First-principles data

[DFT-HSE06] Pd7In (Fm-3m): ΔEf = -0.33 eV atom⁻¹
[PET-OMAD-S (machine-learned potential)] Lu2AuCuGe2 (P3m1): frequency of the lowest Γ-point optical mode (negative values denote imaginary frequencies) = 82.26 cm⁻¹
[DFT-r2SCAN] LiVF6 (C2/m), uniaxially strained by -2.4% along [001]: frequency of the lowest Γ-point optical mode (negative values denote imaginary frequencies) = -41.20 cm⁻¹, orientationally averaged electronic relative permittivity εr,∞ = 2.463, n_avg (long-wavelength limit, mean over directions) = 1.569
[DFT-r2SCAN] Li7O2Cl3 (I4/mmm): volume = 12.5 Å³ per atom
[DFT-PBEsol] TaMo5 (Cmmm), biaxial ε∥ = +1%, (001) plane: volume = 15.8 Å³ per atom
[DFT-HSE06] Sr2Bi2O7 (Imma), +1% biaxial (010) strain at constant perpendicular cell length: theoretical direct gap Eg,dir = 1.782 eV, strain energy = 2.575 meV per atom, average in-plane stress (σxx + σyy)/2 (tensile > 0) = 2.691 GPa
[DFT-PBEsol] Rb2Ge2SbBi (Cm): a = 7.284 Å, unit-cell parameter b = 4.231 Å, unit cell dimension c = 13.34 Å, mass per unit volume = 5.228 g/cm³, mean nearest-neighbour distance = 3.026 Å, average distance between Ge and its 3 nearest neighbours = 2.776 Å
[DFT-r2SCAN] Li2PbI4 (C2/m): theoretical direct gap Eg,dir = 3.250 eV
[DFT-r2SCAN] MgCdZnO3 (P3m1), uniaxially strained by +1.5% along [1-100]: strain energy = 0.858 meV per atom, longitudinal stress in uniaxial tension (+) or compression (−) = 1.431 GPa
[PET-OMat-S+D3(BJ) (machine-learned potential)] Sr2ZnSbAs (Cmc21) (remark: without LO-TO splitting): top zone-centre optical mode = 219 cm⁻¹
[DFT-HSE06] CaScP (P4/nmm): theoretical bandgap energy = 0.00 eV
[DFT (LDA)] Sn2TeSe4S2 (C2): volume = 24.3 Å³ per atom
[OFR2] ordered ZnS0.5Se0.5 (P3m1), biaxial ε∥ = +1%, (0001) plane: strain energy = 1.187 meV per atom, average in-plane stress (σxx + σyy)/2 (tensile > 0) = 1.409 GPa
[LAK] ZrTi2Se6 (P-3m1), uniaxially strained by -1.2% along [1-100]: density of states within about 0.2 eV of the Fermi energy = 0.112 states/eV per atom
[TASK] ordered Sc0.5In0.25Al0.25N (P3m1): hole effective mass (harmonic mean over directions) = 0.675 mₑ
[DFT-PBEsol] ordered Ba0.5Sr0.5F2 (P4/mmm): mass per unit volume = 4.742 g/cm³, mean nearest-neighbour distance = 2.546 Å, a = 4.196 Å, unit cell dimension c = 5.986 Å, average distance from the Sr site to its 8 nearest neighbors = 2.531 Å
[HSEsol] Mg3Zr (Cmmm): density of states within about 0.2 eV of the Fermi energy = 0.579 states/eV per atom, mean magnitude of the group velocity on the Fermi surface = 5.119 10⁵ m/s
[DFT-PBEsol] ordered SnS0.4Se0.6 (R-3m): volume = 25.2 Å³ per atom
[DFT-PBEsol] Zn2GeSeS3 (Cm) (remark: without LO-TO splitting): top zone-centre optical mode = 375 cm⁻¹
[DFT-PBEsol] Cd2OTe (P3m1), pressurized to 1 GPa: volume = 23.3 Å³ per atom
[DFT-r2SCAN] WIr2Rh (Cmcm): volume = 14.3 Å³ per atom
[r2SCAN-L] SrMgNH (R3m): effective mass of electrons = 0.52 mₑ
[DFT-PBEsol] Ga2In4N3As3 (Pmm2): Debye temperature derived from elastic moduli = 297.6 K
[DFT-HSE06] ZrRh2Ga (Immm): theoretical bandgap energy = 0.00 eV
[DFT-HSE06] NiCoS2 (P-4m2), under uniaxial strain of +1.5% in the [100] direction, other dimensions fixed (remark: doubtful: the cells may be in different spin or electronic states, so their differences needn't come from the stated change): largest local spin magnetic moment μ_spin = 2.426 μ_B
[WC] RhPt (Pmmn): density of states within about 0.2 eV of the Fermi energy = 1.692 states/eV per atom, mean magnitude of the group velocity on the Fermi surface = 3.263 10⁵ m/s
[rVV10] MgSnO3 (P21/m), biaxial ε∥ = +1.5%, (001) plane: volume = 14.4 Å³ per atom
[DFT-HSE06] Rb2NaGaI4 (P2/m): theoretical direct gap Eg,dir = 3.891 eV
[DFT-r2SCAN] PdNi2Ge4 (R-3m), biaxial ε∥ = +4.5%, (0001) plane: a = 3.981 Å, unit cell dimension c = 24.75 Å, mass per unit volume = 7.542 g/cm³, mean nearest-neighbour distance = 2.466 Å, shortest Ge–neighbor distance in the first coordination shell = 2.400 Å, distance from germanium to the furthest atom in its first coordination sphere = 3.002 Å
[BEEF-vdW] Sc2HfN2 (R-3m): frequency of the lowest Γ-point optical mode (negative values denote imaginary frequencies) = 154.1 cm⁻¹
[DFT-r2SCAN] Pt (Fm-3m): volume = 15.3 Å³ per atom; vs measured: volume = 15.09 Å³/atom (diffraction)
[SCAN] tetragonal VIr: ΔEf = -0.70 eV atom⁻¹